{"compound": "GaScAl2O6", "space_group": "R3, #146", "method": "GGA-PBE", "calculated band gap [eV]": 4.71}
{"compound": "rock-salt PbSe", "space_group": "Fm-3m", "system": "(110) surface, 11.0 Å film", "method": "GGA-PBE", "surface energy [J/m2]": 0.42}
{"compound": "Nb2CN", "space_group": "Pnnm, #58", "method": "GGA-PBE", "volume [Å³/atom]": 11.0}
{"compound": "monoclinic NaOH", "system": "(010) surface plane, 6.7 Å film", "method": "RPBE", "ionization potential [eV]": 3.54}
{"compound": "Al2NP", "space_group": "P3m1, #156", "method": "GGA-PBE", "remark": "doubtful: it includes the strain energy of another functional's geometry", "formation energy [eV/atom]": -0.67}
{"compound": "MgGeN2", "space_group": "P3m1, #156", "system": "neutral v_{N} center (next to 1 Ge), 36-atom cell, from the pure elements", "method": "MACE-MPA-0 (machine-learned potential)", "formation energy [eV]": 1.06}
{"compound": "TiO2(B)", "system": "(100) surface plane, 17.3 Å film", "method": "PBEsol+U", "remark": "doubtful: it includes the strain energy of another functional's geometry", "surface energy [J/m2]": 0.93, "measured": "TiO2 (rutile, P42/mnm): mean surface energy = 2.2 J/m² (calorimetry)"}
{"compound": "Tl3AsSe2S", "space_group": "Cm, #8", "system": "neutral v_{Se} center, 28-atom cell, from the pure elements", "method": "r²SCAN", "remark": "doubtful: it includes the strain energy of another functional's geometry", "formation energy [eV]": 1.68}
{"compound": "SrMgSeTe", "space_group": "R3m, #160", "system": "(11-20) surface plane, 4.3 Å film", "method": "HSE", "calculated band gap [eV]": 2.86}
{"compound": "WMoS2Se2", "space_group": "Cm, #8", "method": "MACE-MPA-0+D3(BJ) (machine-learned potential)", "volume [Å³/atom]": 18.8}
{"compound": "ZrHfO4", "space_group": "P2/c", "system": "(001) surface, 5.3 Å film", "method": "RPBE", "ionization potential [eV]": 5.40}
{"compound": "PbFBr", "space_group": "P4/nmm, #129", "method": "PET-MAD-S 1.6 (machine-learned potential)", "volume [Å³/atom]": 22.5, "measured": "volume = 22.10 Å³/atom (diffraction)"}
{"compound": "ThCr2Si2-type BaRh2As2", "space_group": "I4/mmm", "system": "(101) surface, 11.5 Å film", "method": "PET-MAD-S 1.6 (machine-learned potential)", "surface energy [J/m2]": 0.91}
{"compound": "Ca2SnO4", "space_group": "Pbam, #55", "system": "(010) surface plane, 14.5 Å film", "method": "GGA-PBEsol", "mean distance to the nearest neighbour [Å]": 2.137, "distance between the film's outermost nuclei [Å]": 13.28, "shortest distance between two atoms [Å]": 2.028}
{"compound": "NaCd", "space_group": "Pmmn, #59", "system": "(010) surface plane, 13.1 Å film", "method": "LDA", "remark": "doubtful", "density of states within about 0.2 eV of the Fermi level [states/eV per atom]": 0.232}
{"compound": "TaNb3V2C6", "space_group": "C2/m", "method": "r²SCAN", "density of states within about 0.4 eV of the Fermi level [states/eV per atom]": 0.401}
{"compound": "CsVBr3", "space_group": "P63/mmc, #194", "system": "(11-20) surface plane, 7.5 Å film", "method": "SCAN", "remark": "not the ground state", "ionization potential [eV]": 3.86}
{"compound": "SnGe3Si8", "space_group": "P1, #1", "system": "neutral v_{Si} center (site 5 of 8), 24-atom cell, from the pure elements", "method": "r²SCAN", "formation energy [eV]": 2.07}
{"compound": "Th3Al2", "space_group": "P4/mbm", "system": "Y substituting for Th (14-fold site), 1 in 18", "method": "GGA-PBEsol", "remark": "doubtful: the cells may differ in a second way, such as a distortion that only some of them made, so their differences needn't come from the stated change", "substitution energy [eV]": 0.25}
{"compound": "Ge15P", "space_group": "R-3m", "system": "close pair", "method": "PET-OMat-S (machine-learned potential)", "interaction energy of the pair (negative for attraction) [eV]": 0.528}
{"compound": "YCo4B", "space_group": "P6/mmm, #191", "method": "TPSS", "density of states within about 0.4 eV of the Fermi level [states/eV per atom]": 1.062, "spin polarisation near the Fermi level [%]": -55.91, "largest spin moment on one atom [μB]": 1.620, "measured": "ordered moment = 0.6 μB (powder, for Co, neutron diffraction)"}
{"compound": "NaZnSb", "space_group": "P4/nmm, #129", "system": "(100) surface plane, 4.4 Å film", "method": "GGA-PBEsol", "surface energy [J/m2]": 0.41}
{"compound": "CsBaI3", "space_group": "Pnma", "system": "(010) surface, 10.5 Å film", "method": "GGA-PBEsol", "calculated smallest direct gap [eV]": 3.632}
{"compound": "BaNi2As2", "space_group": "C2/m, #12", "system": "(001) surface plane, 7.9 Å film", "method": "GGA-PBEsol", "remark": "doubtful: it includes the strain energy of another functional's geometry", "surface energy [J/m2]": 0.90}
{"compound": "Fe2PtNi", "space_group": "Pmmm", "method": "EAM (force field)", "shear modulus (Hill average) [GPa]": 42.64, "Young's modulus (Hill average) [GPa]": 117.9}
{"compound": "zinc-blende SiGe", "system": "(110) surface plane, 13.7 Å film, hydrogen-capped", "method": "AM05", "electron affinity [eV]": 3.36}
{"compound": "In3Sb3SeTe5S3", "space_group": "Cm, #8", "method": "PBE+D3(BJ)", "energy of mixing from In3Sb3SeTe8 and In3Sb3SeS8 in the Cm structure [meV/atom]": 22.03}
{"compound": "3R-WS2", "space_group": "R3m, #160", "system": "2D sheet, 1 layer", "method": "GLLB-SC", "hole mass (harmonic mean over directions) [m_e]": 0.410}
{"compound": "LaSi2TaO8", "space_group": "I-4m2, #119", "system": "(100) surface plane, 3.4 Å film", "method": "GGA-PBEsol", "ionization potential [eV]": 6.74}
{"compound": "CdI2-type MgI2", "system": "2D sheet, 2 layers", "method": "r2SCAN+D3(BJ)", "mean distance to the nearest neighbour [Å]": 2.923, "height between the outermost atoms [Å]": 10.24, "mean spacing of the layers [Å]": 6.907}
{"compound": "SrAg4As2", "space_group": "R-3m", "system": "(10-11) surface, 3.9 Å film", "method": "GGA-PBE", "surface energy [J/m2]": 0.71}
{"compound": "Y4HfZr3O14", "space_group": "R-3m, #166", "method": "PW91", "remark": "doubtful", "hole mass (harmonic mean over directions) [m_e]": 0.920}